Simulation summary

ZnTe (zinc telluride) / DFT-PBE / volume 29.5 Å³ per atom [measured: volume = 28.08 Å³/atom (diffraction)]